First-principles data

We ran r²SCAN on cubic perovskite BaMoO3 (space group Pm-3m) (under 5 GPa pressure) and found that its computed band gap is 0.00 eV. When Pt2SSe3 (space group Cm) is calculated with LDA, the computed band gap is 0.00 eV. We ran PW91 on In3Ga2AlN6 (space group P3m1) (remark: doubtful: it includes the strain energy of another functional's geometry) and found that its ΔE_f is -0.25 eV per atom. We ran GFN1-xTB (tight binding) on ordered InP0.25As0.75 (space group R3m) and found that its lowest zone-center optical phonon frequency (negative if imaginary) is 10.09 1/cm. We ran PET-OMat-S (machine-learned potential) on TaVB2 (space group R-3m) and found that its compression modulus is 238 GPa. We ran r²SCAN on Zr3TaAl2C2 (space group P3m1) (-1.5% uniaxial strain along [0001]) and found that its density of electronic states g(E) within roughly 0.2 eV on either side of the Fermi level is 0.340 states/eV per atom, its energy difference ΔE with respect to the unstrained lattice is 2.380 meV per atom and its σ (uniaxial, tension positive) is -3.133 GPa. When CuGaO2 (space group P3m1) is calculated with r2SCAN+D4, the mean Fermi velocity ⟨v_F⟩ is 1.709 10⁵ m/s, the spin polarization P close to the Fermi level is -58.64 % and the largest on-site spin moment is 0.181 Bohr magnetons. When Ni3In4 (space group I4/mmm) is calculated with PET-OMat-S (machine-learned potential), the ΔE_f is -0.03 eV per atom. When SrBiS2F (space group P4/nmm) is calculated with rev-vdW-DF2, the V/N is 23.4 Å³/atom. Experiment gives it a volume of 22.98 Å³/atom (300 K, diffraction). We ran GGA-PBEsol on an ultrathin sheet of Ge2Sb2Te and found that its ΔE_f is 0.27 eV per atom. We ran GGA-PBE on HfNbN2 (space group P-6m2) and found that its density of electronic states g(E) within roughly 0.2 eV on either side of the Fermi level is 0.348 states/eV per atom and its mean Fermi velocity ⟨v_F⟩ is 4.543 10⁵ m/s. We ran r²SCAN on WP (space group P-6m2) and found that its density of electronic states g(E) within roughly 0.2 eV on either side of the Fermi level is 0.371 states/eV per atom and its mean Fermi velocity ⟨v_F⟩ is 6.916 10⁵ m/s. When ZnSiSe3 (space group Cm) (under 1 GPa pressure) is calculated with optB88-vdW, the hole eff. mass (directional harmonic avg.) is 0.514 mₑ. When ordered Hf0.25Zr0.75O2 (space group Pmmm) is calculated with PW91, the computed E_g (direct) is 3.341 eV. When PbSb2S2Te2 (space group R3m) is calculated with r2SCAN+rVV10 (remark: doubtful: it includes the strain energy of another functional's geometry), the ΔE_f is -0.07 eV per atom. We ran PET-OMAD-S+D3(BJ) (machine-learned potential) on Ga3P2As (space group Imm2) (-1.2% strain applied along the [001] axis) and found that its V/N is 20.2 Å³/atom. We ran GGA-PBEsol on ordered Ga0.75Al0.25As (space group Cm) ((001) in-plane biaxial strain of -1%) and found that its energy difference ΔE with respect to the unstrained lattice is 1.896 meV per atom and its avg. in-plane stress (+ = tension) is -1.353 GPa. When CrB-type NdGa ((010) in-plane biaxial strain of +1%) is calculated with PET-OMat-S (machine-learned potential), the energy difference ΔE with respect to the unstrained lattice is 1.092 meV per atom and the avg. in-plane stress (+ = tension) is 0.687 GPa. When ordered Mg0.5Zn0.5Al2O4 (space group F-43m) is calculated with SevenNet-l3i5 (machine-learned potential), the ΔE_f is -2.81 eV per atom. We ran GGA-PBEsol on TaTi3Si4 (space group Pmmm) and found that its ΔE_f is -0.53 eV per atom. We ran PBE0@PBE on H3AlO3 (space group P212121) (+2% biaxial strain in the (001) plane) and found that its computed band gap is 8.09 eV. We ran MACE-MPA-0 (machine-learned potential) on Al8P3NAs4 (space group R3m) and found that its compression modulus is 87 GPa. We ran GGA-PBE on alpha-germanium (remark: doubtful) and found that its density of electronic states g(E) within roughly 0.4 eV on either side of the Fermi level is 0.039 states/eV per atom. We ran PET-OMAD-S (machine-learned potential) on Rb3BrI2 (space group P4/mmm) and found that its compression modulus is 14 GPa. We ran vdW-DF-cx on Ge7SSe3Te3 (space group Cm) (remark: doubtful) and found that its hole eff. mass (directional harmonic avg.) is 0.188 mₑ. When Li2BiNbO6 (space group R-3) is calculated with MACE-MPA-0 (machine-learned potential), the G_H is 68.13 GPa, the Hill Young's modulus E_H is 171.6 GPa, the C11 is 208.9 GPa, the C12 is 65.17 GPa, the C13 is 82.07 GPa and the C33 is 192.0 GPa. We ran GGA-PBE on PdPtGeSi (space group Pmn21) (on the lattice of PdNiGeSi) and found that its average nearest-neighbor distance is 2.450 Å and its mean distance between the platinum site and the 10 closest atoms is 2.648 Å. We ran HSE06@PBE on CdGeI4 (space group Pm) (-1.5% strain applied along the [010] axis) and found that its computed E_g (direct) is 2.941 eV. We ran LDA on antimony(III) sulfide (space group R-3m) ((0001) in-plane biaxial strain of +0.75%) and found that its energy difference ΔE with respect to the unstrained lattice is 0.887 meV per atom and its avg. in-plane stress (+ = tension) is 0.816 GPa. When an ultrathin sheet of GeBi2Te4 (uniaxial strain of +1% in the sheet plane, transverse to the shortest primitive vector, no Poisson relaxation) is calculated with HSE06@PBE (remark: doubtful), the valence band maximum below the vacuum level is 4.88 eV. We ran GGA-PBE on NaMn7O7F (space group P3m1) (+1.6% strain applied along the [0001] axis) (remark: not the ground state) and found that its largest on-site spin moment is 4.004 Bohr magnetons, its energy difference ΔE with respect to the unstrained lattice is 0.572 meV per atom and its σ (uniaxial, tension positive) is 0.916 GPa. We ran r²SCAN on Ba3NAs (space group Pm-3m) (remark: without LO-TO splitting) and found that its ω_max(Γ) is 117 1/cm.